- ZnAs (space group Pbca), on the r2SCAN structure: DD-RSH-CAM with spin-orbit coupling calculated band gap 0.8 eV; vs measured: band gap = 0.9 eV (diffuse reflectance)
- zinc-blende indium phosphide (space group F-43m, No. 216), after r2SCAN+rVV10 structural relaxation: PBEsol with ACBN0's U's calculated band gap 1.5 eV; vs measured: band gap = 1.34 eV (zincblende, 298 K, direct)
- Ba2YCu3O7 (space group Pmmm): BLYP (remark: without LO-TO splitting) highest zone-center phonon frequency 528 cm-1
- NiYC$_2$ (space group Amm2, No. 38): vdW-DF3-opt2 lattice constant a 3.570 Å, lattice constant b 4.497 Å, lattice constant c 5.984 Å; vs measured: a = 3.572, b = 4.507, c = 6.032 Å (single crystal, 320 K, single-crystal X-ray diffraction, on the paper's own axes)
- alpha-Sr3(PO4)2 (space group R-3m): B3LYP bulk modulus 84 GPa; vs measured: bulk modulus = 89.5 GPa (powder, room-temperature synchrotron XRD in multianvil press to 20 GPa)
- γ-indium monoselenide (space group R3m, No. 160): PBE0 lattice constant a 4.037 Å, lattice constant c 27.464 Å; vs measured: a = 4.002, c = 24.961 Å (gamma polytype, rhombohedral, X-ray diffraction)
- sodium hexatitanate (Na$_2$Ti$_6$O$_{13}$) (space group C2/m, No. 12), single point on the r2SCAN geometry: DD-RSH-CAM calculated least direct gap 6.04 eV; vs measured: band gap = 3.5 eV (powder)
- PbSiO3 (space group P2/c): B3LYP lattice constant a 11.474 Å, lattice constant b 7.204 Å, lattice constant c 13.304 Å, cell angle β 119.83 degrees; vs measured: a = 11.195, b = 7.037 Å (single crystal, single-crystal X-ray diffraction, on the paper's own axes)
- spinel zinc gallate (space group Fd-3m, No. 227), single point on the r2SCAN geometry: RPA bulk modulus 193 GPa; vs measured: bulk modulus = 233 GPa (spinel)
- C15 LuFe2 (space group Fd-3m): B3LYP net magnetic moment 1.3 μB/atom; vs measured: saturation moment per atom = 0.99 μB (4.2 K, saturation magnetization)
- sphene (calcium titanium silicate) (space group C2/c, No. 15): rVV10 formation energy -3.2 eV/atom; vs measured: CaTiSiO5 (sphene): formation enthalpy = -2596.6 kJ/mol (298.15 K)
- rhombohedral SbI3 (space group R-3), on the r2SCAN+rVV10 structure: DD-r²SCANH with spin-orbit coupling calculated band gap 2.5 eV; vs measured: band gap = 2.2 eV
- B2 nitinol (space group Pm-3m, No. 221): HSE lattice constant a 3.023 Å; vs measured: a = 3.01 Å (A2, probably ordered as B2 type)
- strontium lithium nitridoaluminate (LiSrAl$_3$N$_4$) (space group P-1, No. 2): revPBE+D3 volume 11 Å³/atom
- CdI2-type hafnium ditelluride: r²SCAN0 calculated least direct gap 1.93 eV
- SnF4 (space group I4/mmm): GGA-PBE volume 15 Å³/atom; vs measured: volume = 13.01 Å³/atom (diffraction)
- Mn$_2$BaSb$_2$ (space group I4/mmm, No. 139): rev-vdW-DF2 spin moment of Mn 3.61 μB; vs measured: ordered moment = 3.83 μB (for Mn, at 6 K, by neutron diffraction, on a single crystal)
- Ti$_2$GeC MAX phase: r²SCAN0 elastic constant C33 334 GPa, elastic constant C44 141 GPa, elastic constant C66 117 GPa
- orthorhombic yttrium fluoride (space group Pnma, No. 62): r²SCAN+D4 lattice constant a 6.373 Å, lattice constant b 6.851 Å, lattice constant c 4.361 Å; vs measured: a = 6.354, b = 6.854, c = 4.395 Å (diffraction, on the paper's own axes)
- CoS2 (space group Pa-3): revPBE spin moment of Co 0.93 μB; vs measured: ordered moment = 0.9 μB (pyrite type, for Co, neutron diffraction and NMR)
- LuCoC2 (space group Amm2): HSEsol net magnetic moment 0.0 μB/atom
- barium zinc fluoride (BaZnF$_4$) (space group Cmc2$_1$, No. 36): MS2 isotropic shear modulus 25.1 GPa, isotropic Young's modulus 66.0 GPa, isotropic Poisson's ratio 0.314, elastic constant C11 132 GPa, elastic constant C12 45.0 GPa, elastic constant C13 64.3 GPa
- HoMnO3 (space group P63cm): PBE+U (remark: 4f moments left out) net magnetic moment 0.8 μB/atom
- CaTi2O4-type magnesium chromite: AM05 (remark: in its own antiferromagnetic order) net magnetic moment 0.0 μB/atom